Experimentally, NaYS2 (R-3m) has an optical gap of 4.01 eV (at room temperature, from photoluminescence excitation spectra, on an Eu-doped single crystal).
Task: estimate the HSE06@PBE result for Bi substituting for Y in NaYS2 (R-3m) (1 in 7).
Answer: computed widest band gap in the vicinity of the Fermi level 3.416 eV and computed HOMO-LUMO gap 3.416 eV

Task: estimate the DFT (PBE) result for a neutral vacancy on the O sublattice (V_{O}) (site 4 of 5) in In2GeSiO7 (Cm, monoclinic) (33-atom host supercell).
Answer: computed widest band gap in the vicinity of the Fermi level 1.575 eV and computed HOMO-LUMO gap 1.575 eV

Q: What does HSE06@PBE give for TaNbO5 (P21/m)?
A: The computed widest band gap in the vicinity of the Fermi level is 3.750 eV and the computed HOMO-LUMO gap is 3.750 eV.

Measurements on Cd0.5Zn0.5S0.5Se0.5 (wurtzite, P63mc) find a band gap of 2.43 eV (film, 300 K, optical transmission).
Q: What does HSE06@PBE give for CdZnSSe (Pmm2)?
A: The computed widest band gap in the vicinity of the Fermi level is 1.760 eV and the computed HOMO-LUMO gap is 1.760 eV.

Q: What does HSEsol give for Al3InGa2N6 (aluminum indium gallium nitride) (P1, triclinic)?
A: The computed widest band gap in the vicinity of the Fermi level is 3.409 eV and the computed HOMO-LUMO gap is 3.409 eV.

Task: estimate the WC result for Al substituting for Si in GeSiN2O (Cm) (1 in 6).
Answer: computed widest band gap in the vicinity of the Fermi level 3.114 eV and computed HOMO-LUMO gap 0.000 eV

In the lab, unstrained WSe2 (2H, P63/mmc) shows a band gap of 1.3 eV (time-resolved ARPES).
Q: What does HSEsol give for 2H-WSe2 (+1% biaxial strain in the (0001) plane)?
A: The computed widest band gap in the vicinity of the Fermi level is 1.344 eV and the computed HOMO-LUMO gap is 1.344 eV.

Q: What does HSE06@PBE give for ordered Ga0.5Al0.5N (P1, triclinic)?
A: The computed widest band gap in the vicinity of the Fermi level is 4.372 eV and the computed HOMO-LUMO gap is 4.372 eV.

Q: What does r2SCANh give for a neutral Sb vacancy in SbOBr (P4/nmm) (24-atom cell) (remark: doubtful: the moment doesn't fit the electron count, so bands are partly filled on this k-mesh)?
A: The computed widest band gap in the vicinity of the Fermi level is 2.036 eV, the computed HOMO-LUMO gap is 0.000 eV, the total spin magnetic moment of the cell is 1.5 μ_B and the highest spin magnetic moment among all atomic sites is 0.097 μ_B.

Task: estimate the HSE06@PBE result for a neutral P-on-As antisite defect (P_{As}) (site 2 of 3) in Al5GaNP2As3 (Cm, monoclinic) (36-atom host supercell).
Answer: computed widest band gap in the vicinity of the Fermi level 0.740 eV and computed HOMO-LUMO gap 0.740 eV

Q: What does MS2 give for Re substituting for Mo in WMoS3Se (P3m1) (1 in 4) (remark: doubtful)?
A: The computed widest band gap in the vicinity of the Fermi level is 0.419 eV.

Q: What does r2SCAN meta-GGA give for Al5P2As3 (R3m)?
A: The computed widest band gap in the vicinity of the Fermi level is 1.719 eV and the computed HOMO-LUMO gap is 1.719 eV.

Q: What does DFT (PBEsol) give for P incorporated on the N sublattice (P_{N}) (site 2 of 4) in Ga5AlN6 (gallium aluminum nitride) (R3, rhombohedral) (sublattice concentration 1/24)?
A: The computed widest band gap in the vicinity of the Fermi level is 1.939 eV and the computed HOMO-LUMO gap is 1.939 eV.

Q: What does DFT (PBE) give for a neutral Se-on-Hf antisite in a sheet of Hf3TiSe8 (36-atom cell)?
A: The computed widest band gap in the vicinity of the Fermi level is 0.375 eV and the computed HOMO-LUMO gap is 0.375 eV.

Task: estimate the r2SCAN meta-GGA result for the neutral Si self-interstitial (Si_{i}) in ordered Sn0.1Si0.4Ge0.5 (I-4m2, tetragonal) (30-atom host supercell).
Answer: computed widest band gap in the vicinity of the Fermi level 0.203 eV and computed HOMO-LUMO gap 0.000 eV

Task: estimate the r2SCAN meta-GGA result for N incorporated on the O sublattice (N_{O}) (4-fold site) in ordered Sn0.5Si0.5O2 (Cmmm, orthorhombic) (12.5% N substitution).
Answer: computed widest band gap in the vicinity of the Fermi level 1.896 eV and computed HOMO-LUMO gap 1.896 eV